Formula, Symmetry, System, measured, Theory, Remark, Calculated bandgap energy [eV]
NSSn2, #123, -, -, rSCAN, -, 0.00
ordered Si1.5Ge1.5N4, #6, -, -, HSE06@PBE, -, 4.66
rhombohedral tungsten disulfide, -, -, optical gap 2.07 eV (3R), LAK, -, 1.20
tin antimonide, #123, uniaxial strain ε = +0.75% along [110], "unstrained SnSb (phase not stated): band gap 0 eV (a metal, no gap)", r2SCAN, -, 0.00
AsGaNSb, #6, -, -, PBEsol, -, 0.00
Al3InN4, Pm-3m, -2% uniaxial strain along [110], -, PBE0@PBE, -, 3.95
ordered Ge0.375Si0.625, #6, uniaxial strain ε = -2.4% along [100], -, PBE, doubtful: the gap is so narrow that the bands may be crossed or inverted, 0.02
ScAs, Fm-3m, on the lattice of ScP, "unstrained ScAs (Fm-3m): band gap 0 eV (metallic, no gap)", r2SCAN, -, 0.00